Simulation summary

crystal, symmetry, theory, remark, E_form [eV atom⁻¹], experiment
chalcopyrite InAgS2, I-42d, BLYP, -, -0.49, -
BaV2O6·H2O, P212121, HSEsol, -, -2.35, -
fluorite-type In2Au, -, r2SCANh, -, -0.32, "formation enthalpy -18 kcal/mol, or -0.26 eV/atom (298.15 K)"
monoclinic LiN3, C2/m, GGA-PBEsol, -, -0.20, formation enthalpy 10.8 kJ/mol (298 K)
cubic Laves phase LaAl2, Fd-3m, vdW-DF2, -, -0.49, "formation enthalpy -150.7 kJ/mol, or -0.5206 eV/atom"
AuCl3, P21/c, "HSE06, corrected for spin-orbit coupling", -, -0.33, formation enthalpy -28.3 kcal/mol (298 K)
V2AlC MAX phase, P63/mmc, vdW-DF2, -, -0.43, "formation enthalpy -188 kJ/mol (give or take 0.037, at 298 K, from a reaction's equilibrium temperature)"
cubic CeB6, Pm-3m, HSEsol, -, -0.58, formation enthalpy -351.6 kJ/mol (298 K)
hambergite (Be2BO4H), -, DFT-LDA, -, -2.66, -
α-Pt2Si, -, "r2SCAN, corrected for spin-orbit coupling", -, -0.73, "formation enthalpy -190 kJ/mol (298.15 K, calorimetry)"
orthorhombic IrV, -, "BEEF-vdW, with its ensemble's spread", -, -0.52, -
alpha-Dy2S3, -, PBE+D3, -, -2.20, -
L12 Cu3Pd, Pm-3m, r²SCAN, -, -0.10, -
tetragonal Au2Zr, I4/mmm, BEEF-vdW, -, -0.53, -
LaOBr, P4/nmm, GGA-PBE, it relaxed far from the starting structure, -2.98, -
spinel CdTm2S4, -, RPBE, -, -1.65, -